Computed values

[DFT-PBEsol] geikielite (MgTiO3), -3% uniaxial strain along [0001]: volume = 10.0 Å³ per atom [experiment: unstrained MgTiO3 (R-3): volume = 10.26 Å³/atom (diffraction)]
[rVV10] TiSn2S6 (R-3): volume = 22.5 Å³ per atom